Computed values

With DFT-LDA, we obtain for Li$_\text{Ti}$ in ordered Zr$_{0.5}$Ti$_{0.5}$Te$_{2}$ (P2/m) (1 in 4) (remark: doubtful: it includes the strain energy of another functional's geometry) a ΔE$_{sub}$ of 1.48 eV.

With DFT (PBEsol), we obtain for the (111) surface plane of In$_{2}$Ti$_{6}$O (Fm$\bar{3}$m) (4.8 Å film) a WF of 4.59 eV.

With rVV10, we obtain for a sheet of VNICl3 (P-1) (2 layers) an ionization potential of 6.63 eV.

Calculations on Nb$_\text{Si}$ (site 2 of 4) in 8H-carborundum (12.5% Nb) with r2SCAN meta-GGA yield a unit cell dimension a of 3.106 Å, a lattice constant c of 20.70 Å, an average distance from the dopant site to its 4 nearest neighbors of 2.072 Å and a relative change in mean atomic volume of 4.685 %.

With DFT (PBEsol), we obtain for Cr2CoGe (F-43m) (remark: doubtful) an elastic constant C$_{12}$ of 170.9 GPa, an elastic constant C$_{44}$ of 87.50 GPa, a largest local magnetic moment (spin contribution) of 1.561 μ_B, a ν$_{H}$ of 0.349, an isotropic aggregate V$_{P}$ of 5.876 km s⁻¹ and a polycrystalline transverse sound velocity of 2.832 km s⁻¹.

With DFT (PBEsol), we obtain for the (110) surface plane of Ir$_{4}$Sc$_{5}$Mg (P4/mmm) (8.9 Å film) an E$_{surf}$ of 1.71 J m-2.

With HSE06 hybrid DFT, we obtain for the (100) surface of Cs2ZrCl4Br2 (C2/m) (12.8 Å film) an ionization potential of 6.95 eV.

Calculations on Mo$_{5}$WTiTa (P4$_{2}$/mmc) with optB88-vdW yield a DOS within ~0.4 eV of E$_{F}$ of 0.660 states/eV per atom.

With HISS, we obtain for the (110) surface plane of Al$_{2}$Cu$_{2}$Co (I4mm) (4.2 Å film) (remark: doubtful: it includes the strain energy of another functional's geometry) an E$_{surf}$ of 1.06 J m-2.

With r2SCAN meta-GGA, we obtain for neutral Fe$_\text{Ni}$ in Ni$_{2}$Fe (P$\bar{3}$m1) (27-atom cell) a mean outward relaxation of the nearest neighbours around the defect of 0.008 Å and a largest host-atom relaxation distance of 0.026 Å.

With HISS+SOC, we obtain for the (001) surface of MgBi2O6 (P42/mnm) (9.8 Å film) an electron affinity of 5.91 eV.

With HSEsol, we obtain for neutral S$_\text{Se}$ (site 2 of 3) in Pb$_{5}$Mg$_{2}$S$_{4}$Se$_{3}$ (R3m) (42-atom cell) a computed largest spacing between adjacent energy levels near the Fermi level of 0.743 eV and a computed HOMO-LUMO energy gap ΔE$_{HL}$ of 0.743 eV.

Calculations on the (100) surface plane of Co$_{2}$YGe$_{2}$ (I4/mmm) (3.9 Å film) with PBEsol+DMFT yield a largest lasting magnetic moment of any d shell in the paramagnetic regime of 0.317 μ_B, a maximum instantaneous local moment of a d shell of 1.427 μ_B and a quasi-particle mass in units of the bare band mass of 1.441.

With r2SCAN meta-GGA, we obtain for neutral Ga$_\text{In}$ in AlGa$_{2}$In$_{2}$N$_{5}$ (I$\bar{4}$m2) (50-atom cell) a mean outward relaxation of the nearest neighbours around the defect of -0.160 Å and a largest host-atom relaxation distance of 0.163 Å.

Calculations on SnGeSeTe (Cc) with r2SCAN meta-GGA yield a computed HOMO-LUMO energy gap ΔE$_{HL}$ of 0.198 eV.

With HSE06+D3, we obtain for a sheet of Na$_{2}$PdCl$_{6}$ (disodium hexachloropalladate) (R$\bar{3}$) (2 layers) a computed E$_{g}$ (direct) of 3.104 eV.

Calculations on neutral V$_\text{W}$ (site 3 of 4) in W$_{2}$TaN$_{3}$ (P3m1) (48-atom cell, from the pure elements) with DFT (PBEsol) yield a defect formation enthalpy ΔH$_{f}$ of 1.31 eV.

Calculations on Sr2CN2F2 (P-3m1) with SevenNet-l3i5+D3(BJ) (machine-learned potential) (remark: without LO-TO splitting) yield a maximum zone-center phonon frequency (no LO-TO splitting) of 2146 cm⁻¹.

With HSE06 hybrid DFT, we obtain for neutral Au$_\text{Ga}$ in GaAuSc (P$\bar{6}$m2) (36-atom cell) (remark: doubtful) a DOS within ~0.4 eV of E$_{F}$ of 0.298 states/eV per atom.

With PET-OMat-S (machine-learned potential), we obtain for Ni$_{3}$CoB$_{4}$ (Pm) an E$_{form}$ of -0.27 eV per atom.

Calculations on SnCu$_{5}$ (F$\bar{4}$3m) with r2SCAN meta-GGA yield a unit cell dimension a of 6.850 Å.

Calculations on AlV$_{8}$Ge$_{2}$ (C2/m) with MACE-MPA-0 (machine-learned potential) yield a bulk modulus of 171 GPa.

Experimentally, Cu3N (Pm-3m) has a volume of 13.87 Å³/atom (diffraction). Calculations on Cu$_{3}$N (tricopper nitride) (Pm$\bar{3}$m) with DFT (PBEsol) yield a mean atomic volume of 13.4 A^3/atom.

Calculations on a sheet of H3OBr (R3m) (2 layers) with HSE06+D3 yield an energy of cleavage of 0.17 J m-2.